Q: What does DFT-r2SCAN give for monoclinic YCuSTe (P2₁/c) (shear strain of +2.25% between the [010] and [100] directions)?
A: The hole mass (harmonic mean over directions) is 0.458 m_e, the energy relative to the unstrained cell is 1.266 meV/atom and the shear stress is 0.829 GPa.

Q: What does DFT-r2SCAN give for cubic AgPdSn (F-43m) (constrained to the AgAuSn lattice)?
A: The bulk modulus is 62 GPa.

Task: estimate the DFT-PBEsol result for orthorhombic ordered AlSb₀.₂₅As₀.₇₅ (Amm2).
Answer: formation energy -0.33 eV per atom

Task: estimate the DFT-HSE06 result for orthorhombic tantalum monoboride (Pnma).
Answer: volume 11.2 Å³ per atom
When TaB (Cmcm) is measured, the volume is 11.21 Å³/atom (diffraction).

Task: estimate the r2SCAN+D3(BJ) result for triclinic Hg₃GeO₄ (P1) ((100)-plane biaxial strain: +1.5%).
Answer: mean electron effective mass 0.60 electron masses

Q: What does DFT-HSE06 give for hexagonal RhCo₇ (P-6m2)?
A: The density of states within about 0.2 eV of the Fermi level is 0.243 states/eV per atom, the spin polarisation near the Fermi level is -27.57 % and the largest spin moment on one atom is 2.102 μB.

Task: estimate the PET-MAD-S 1.6 (machine-learned potential) result for Na2TiN2 (P-3m1) (on the lattice of Cu2TiN2) (remark: doubtful: the result may have an error that comes from the set-up or the analysis).
Answer: elastic constant C44 63.79 GPa

Task: estimate the PBEsol+D3(BJ) result for monoclinic C₂₀H₁₂N₄S₄ (C2/c) (remark: doubtful: it includes the strain energy of another functional's geometry).
Answer: formation energy 0.03 eV per atom

Task: estimate the DFT-PBEsol result for hexagonal niobium monosulfide (P-6m2) ((0001)-plane biaxial strain: +0.75%).
Answer: density of states within about 0.2 eV of the Fermi level 0.605 states/eV per atom, mean Fermi velocity 5.735 10⁵ m/s, energy relative to the unstrained cell 1.754 meV/atom and mean in-plane stress, positive in tension 2.377 GPa

Task: estimate the OFR2 result for IrNiCu3Al5 (Cm) (remark: doubtful: it includes the strain energy of another functional's geometry).
Answer: formation energy -0.44 eV per atom

Task: estimate the HSE06+D3 result for C5H4N2O2 (P21/m) (-1% uniaxial strain along [010]) (remark: doubtful).
Answer: hole mass (harmonic mean over directions) 6.625 m_e

Q: What does DFT-PBEsol give for HfZr2Ru4Ge2Si2 (Immm) (on the lattice of HfZr2Ni4Ge2Si2)?
A: The elastic Debye temperature is 377.8 K.

Task: estimate the DFT-HSE06 result for WIrCoCu (F-43m) (remark: doubtful).
Answer: net magnetic moment 0.27 μB per atom

Q: What does DFT-PBEsol give for Sc4In3N7 (I4/mmm) (I4/mmm order with 57% unlike pairs)?
A: The mean electron effective mass is 0.29 electron masses.

Q: What does DFT-HSE06 give for double perovskite strontium aluminum tantalate (Fm-3m)?
A: The computed band gap is 5.21 eV.

Q: What does DFT-PBEsol give for cubic Mo₄Au₃O₁₂ (Im-3) ((001)-plane biaxial strain: -2%)?
A: The volume is 11.4 Å³ per atom.

Q: What does rMS-RPBEl give for rhombohedral Hf₂Nb₂Ge₃ (R-3m)?
A: The density of states within about 0.2 eV of the Fermi level is 0.349 states/eV per atom.

Task: estimate the DFT-r2SCAN result for monoclinic La₂Fe₂CSi₂ (C2/m).
Answer: density 6.114 g/cm³, mean distance to the nearest neighbour 2.195 Å, lattice constant a 10.95 Å, lattice constant b 3.998 Å, lattice constant c 7.106 Å and β of the conventional cell 126.9 °

Q: What does DFT-PBEsol give for HgIn4As4Te (R3m)?
A: The formation energy is -0.17 eV per atom.

Q: What does DFT-PBEsol give for orthorhombic Ga₂CrTeO₈ (Cmmm) ((001)-plane biaxial strain: -2.4%)?
A: The net magnetic moment is 0.17 μB per atom.

Task: estimate the DFT-r2SCAN result for cubic LiZrPtGa (F-43m).
Answer: volume 15.7 Å³ per atom

Q: What does DFT-PBEsol give for rhombohedral ordered Mg₀.₄Zn₀.₆S₀.₄Te₀.₆ (R3m) (uniaxial [1-100] strain of -3%)?
A: The volume is 25.7 Å³ per atom.

Task: estimate the LDA (VWN) result for trigonal HfSeTe (P3m1).
Answer: density of states within about 0.2 eV of the Fermi level 0.206 states/eV per atom and mean Fermi velocity 3.514 10⁵ m/s

Q: What does DFT-r2SCAN give for orthorhombic ordered Ge₀.₅Si₀.₅C (Pmm2)?
A: The lattice constant a is 2.567 Å, the lattice constant b is 3.397 Å, the lattice constant c is 5.340 Å, the density is 4.449 g/cm³ and the mean distance to the nearest neighbour is 1.779 Å.

Task: estimate the PET-OMat-S (machine-learned potential) result for cubic Ta₃TiMn₈Ga₄ (Pm-3m).
Answer: bulk modulus 186 GPa

Q: What does DFT-PBEsol give for hexagonal Hf₅BSn₃ (P6₃/mcm)?
A: The density of states within about 0.4 eV of the Fermi level is 0.533 states/eV per atom.

Q: What does DFT-HSE06 give for orthorhombic Si₂CSn (Ama2)?
A: The density of states within about 0.2 eV of the Fermi level is 0.272 states/eV per atom.

Q: What does HSE06@PBE give for cubic perovskite sodium tantalate?
A: The computed band gap is 4.09 eV.
Experimentally, NaTaO3 (perovskite) has a band gap of 4.0 eV (undoped photocatalyst).

Q: What does SOGGA11 give for tetragonal La₃SnN₂ (I4/mmm)?
A: The density of states within about 0.2 eV of the Fermi level is 0.623 states/eV per atom.

Task: estimate the DFT-PBEsol result for trigonal ZrNb₂Si₂C₅ (P3m1) (P3m1 ordered phase, 10% dissimilar pairs).
Answer: volume 12.9 Å³ per atom

Task: estimate the MACE-MPA-0 (machine-learned potential) result for monoclinic HfSnGe₂O₈ (C2/m).
Answer: formation energy -2.21 eV per atom

Q: What does DFT-r2SCAN give for cubic cesium cadmium chloride (Pm-3m)?
A: The lowest optical phonon at the zone centre (negative if imaginary) is 53.32 cm⁻¹.